Computed values

formula; space group; system; method; remark; volume [Å³/atom]; lab value
InF3; Pm-3m, no. 221; -; MACE-MPA-0+D3(BJ) (machine-learned potential); -; 18; InF3 (R-3c): volume = 15.19 Å³/atom (diffraction)
2H-GaP; -; external pressure of 1.5 GPa; GFN1-xTB (tight binding); -; 22; GaP (F-43m) at ambient pressure: volume = 20.24 Å³/atom (diffraction)
LiInO; P4/mmm, no. 123; (001) plane strained biaxially by +0.5%; LDA; -; 13; -
MgGeO2; Amm2, no. 38; external pressure of 10 GPa; PBEsol; -; 11; -
NiCoGeSi; Pmm2, no. 25; +2.4% [001] uniaxial strain; SCAN; -; 12; -
lonsdaleite (C); -; (0001) plane strained biaxially by -1%; rSCAN; -; 6; unstrained C (P63/mmc): volume = 5.66 Å³/atom (diffraction)
Cu3YBa2O8; P4/mmm, no. 123; -; MACE-MPA-0 (machine-learned potential); -; 13; -
AlB5N6; P-6m2; -; LDA; -; 10; -
Sn2Zn2SSe3; Pm; at 2 GPa; LDA; -; 23; -
L10 FeNi; P4/mmm; -1% uniaxial strain along [110]; r²SCAN; -; 11; unstrained FeNi (P4/mmm): volume = 11.49 Å³/atom (diffraction)
NiCoRuSi6; Imm2, no. 44; -; r²SCAN; -; 13; -
rhombohedral BiFeO3; R3c; +2% uniaxial strain along [0001]; r²SCAN; not the ground state; 13; unstrained BiFeO3 (R3c): volume = 12.40 Å³/atom (10 K, diffraction)
Cd2HgS2Se; P3m1; -; Stillinger-Weber (force field); -; 26; -
PbSi2CGe2; P3m1; -; PBEsol; -; 20; -
2H-GaSb; -; (10-10) plane strained biaxially by -2%; PET-OMat-S (machine-learned potential); -; 29; -
FeS; P63/mmc, no. 194; -; CHGNet 0.3.0 (machine-learned potential); -; 12; FeS (P-62c): volume = 15.09 Å³/atom (diffraction)